Calculated properties

Calculations on Janus SnSSe in P3m1 with GW (G₀W₀@PBE) yield a computed band gap of 1.4 eV. When SnSSe (alloy, P-3m1) is measured, the band gap is 1.59 eV (nanostructure, diffuse reflectance).
With r2SCAN+D3(BJ), we obtain for CdSn3O4 in Pmm2 (at 4.5 GPa) a computed band gap of 0.0 eV.
With LDA, we obtain for ilmenite magnesium metastannate a computed band gap of 2.9 eV. As measured, MgSnO3 (phase not stated) has an optical gap of 3.38 eV (film, direct allowed, spray-deposited from 1:1 Mg:Sn solution, annealed at 500 C, Tauc plot).
Calculations on AgNiPdSn in Amm2 with r2SCAN+rVV10 yield a computed band gap of 0.0 eV.
Calculations on GaAl7As4Sb4 in Cm (+3% biaxial strain in the (100) plane, other dimensions held) with HSE06@PBE yield a computed band gap of 0.9 eV.
Calculations on ScIn2AlN4 in P4mm (+2.4% uniaxial strain along [110]) with GGA-PBEsol yield a computed band gap of 0.4 eV.
With RPBE, we obtain for La2MoN2O2 in P-6m2 a computed band gap of 0.0 eV.
Calculations on ordered Mg3Sb1.5As0.5 in R-3m with GGA-PBEsol yield a computed band gap of 0.2 eV.
With GGA-PBE, we obtain for In4PAs2Sb in Amm2 (-0.8% uniaxial strain along [010]) a computed band gap of 0.0 eV.
With HSE06, we obtain for niobium nitride (NbN) in I4_1md a computed band gap of 0.8 eV. Experimentally, NbN (Fm-3m) has a band gap of 0 eV (a metal, no gap).
Calculations on WHf3Se5Te3 in P3m1 with HSE06 yield a computed band gap of 0.0 eV.
Calculations on LuIn2Si in P4/mmm with GGA-PBE yield a computed band gap of 0.0 eV.
Calculations on orthorhombic barium titanate with HSE03 yield a computed band gap of 3.5 eV. Experiment gives BaTiO3 (P4mm) a band gap of 3.3 eV.
With BLYP, we obtain for Ti2TaNbSi2Ge2 in Pmm2 (+2% biaxial strain in the (010) plane) a computed band gap of 0.0 eV.
With rev-vdW-DF2, we obtain for Sr2ZrTiO6 in I4/m (-2.25% uniaxial strain along [110], other dimensions held) a computed band gap of 2.7 eV.
With r²SCAN, we obtain for aluminum tantalate (AlTaO4) in Cmmm a computed band gap of 2.3 eV.